{"formula": "ordered Ge₀.₂₅Si₀.₇₅O₂", "sg": "C2, #5", "case": "uniaxial [010] strain of -0.8%", "xc": "MACE-MPA-0 (machine-learned potential)", "energy relative to the unstrained cell [meV/atom]": 0.148, "uniaxial stress, positive in tension [GPa]": -0.379}
{"formula": "AgAu₆Sn₅", "sg": "P3m1, #156", "xc": "DFT (PBEsol)", "volume [Å³ per atom]": 21.1}
{"formula": "ordered Hf₀.₂Zr₀.₈Se₂", "sg": "R3̄m, #166", "xc": "DFT-LDA", "density of states within about 0.4 eV of the Fermi level [states/eV per atom]": 0.347}
{"formula": "Sr2RuNbO6", "sg": "P4/mmm", "case": "-2% uniaxial strain along [110]", "xc": "PW91", "remark": "doubtful", "spin polarisation near the Fermi level [%]": -45.23}
{"formula": "ZrSnTe4", "case": "sheet", "xc": "DFT-LDA", "work function [eV]": 5.39}
{"formula": "InP", "case": "uniaxial [110] strain of -0.75%", "xc": "Vashishta (force field)", "remark": "without LO-TO splitting", "highest zone-center phonon [cm⁻¹]": 323, "expt.": "unstrained InP (zinc blende (B3), F-43m): highest zone-centre phonon = 306.9 cm⁻¹ (confocal micro-Raman)"}
{"formula": "ordered Sn₀.₅Si₀.₅O₂", "sg": "P2₁, #4", "case": "-0.5% biaxial strain parallel to (010)", "xc": "DFT (PBEsol)", "longest distance from Si to its first shell of neighbours [Å]": 1.643, "strain normal to the (010) plane [%]": 0.135}
{"formula": "HfWO₅", "sg": "I4mm, #107", "xc": "vdW-DF-cx", "computed smallest direct gap [eV]": 1.448}
{"formula": "Zr₃Si₃N₈", "sg": "R3, #146", "xc": "DFT (PBE)", "volume [Å³ per atom]": 12.0}
{"formula": "Hf3CN2", "sg": "C2/m", "case": "-2% biaxial strain in the (001) plane", "xc": "DFT (PBEsol)", "density of states within about 0.4 eV of the Fermi level [states/eV per atom]": 0.242, "energy relative to the unstrained cell [meV/atom]": 20.27, "mean in-plane stress, positive in tension [GPa]": -14.45}
{"formula": "Si₂CN", "sg": "R3̄m, #166", "xc": "PET-MAD-S 1.6 (machine-learned potential)", "bulk modulus [GPa]": 225}
{"formula": "willemite-II Si3N4", "sg": "I-43d", "case": "at 4 GPa", "xc": "vdW-DF-cx", "volume [Å³ per atom]": 9.6, "expt.": "Si3N4 (P63/m) at ambient pressure: volume = 10.39 Å³/atom (200 K, diffraction)"}
{"formula": "Fe₃Co₂Ni", "sg": "P4/mmm, #123", "case": "under biaxial strain of -3.6% in the (001) plane, other dimensions fixed", "xc": "AM05", "density of states within about 0.2 eV of the Fermi level [states/eV per atom]": 1.071, "spin polarisation near the Fermi level [%]": -77.81, "largest spin moment on one atom [μB]": 2.581, "energy relative to the unstrained cell [meV/atom]": 42.19, "mean in-plane stress, positive in tension [GPa]": -19.11}
{"formula": "LiSbS₂", "sg": "P3̄m1, #164", "xc": "DFT (PBEsol)", "formation energy [eV per atom]": -0.67}
{"formula": "Rb₂Ca₂Cl₅Br", "sg": "Cmmm, #65", "case": "using the Cs₂Ca₂Cl₅Br cell parameters", "xc": "rev-vdW-DF2", "electron effective mass [electron masses]": 0.41}
{"formula": "CrO₃", "sg": "Ama2, #40", "case": "-3.6% biaxial strain parallel to (001)", "xc": "PBE+D3(BJ)", "hole mass (harmonic mean over directions) [m_e]": 2.511, "energy relative to the unstrained cell [meV/atom]": 8.538, "mean in-plane stress, positive in tension [GPa]": -2.482}
{"formula": "Al₂InGaO₆", "sg": "P6̄m2, #187", "xc": "DFT (PBE)", "remark": "without LO-TO splitting", "highest zone-center phonon [cm⁻¹]": 837}
{"formula": "PbZn₄Se₃Te₂", "sg": "R3m, #160", "case": "using the CdZn₄Se₃Te₂ cell parameters", "xc": "DFT (PBEsol)", "mean distance to the nearest neighbour [Å]": 2.501, "mean distance from the Pb site to its 4 nearest neighbours [Å]": 3.001}
{"formula": "rutile WO2", "sg": "P42/mnm", "xc": "DFT (PBE)", "volume [Å³ per atom]": 11.3, "expt.": "WO2 (P21/c): volume = 11.09 Å³/atom (diffraction)"}
{"formula": "Ga₂Al₂NSb₃", "sg": "Pm, #6", "xc": "HSEsol", "computed band gap [eV]": 0.00}
{"formula": "Li₄PCl", "sg": "R3̄m, #166", "case": "+1% biaxial strain parallel to (0001)", "xc": "DFT (PBEsol)", "energy relative to the unstrained cell [meV/atom]": 0.692, "mean in-plane stress, positive in tension [GPa]": 0.746}
{"formula": "CdMnSeTe", "sg": "Cm", "xc": "DFT (r2SCAN)", "largest spin moment on one atom [μB]": 4.258}
{"formula": "VNbO4", "sg": "P-421m", "case": "on the lattice of TaNbO4", "xc": "DFT (PBE)", "mean distance to the nearest neighbour [Å]": 1.999, "mean distance from the V site to its 6 nearest neighbours [Å]": 2.058}
{"formula": "Ce3Ga", "sg": "Pm-3m", "case": "at 1 GPa", "xc": "DFT-LDA", "density of states within about 0.2 eV of the Fermi level [states/eV per atom]": 2.969, "mean Fermi velocity [10⁵ m/s]": 1.519}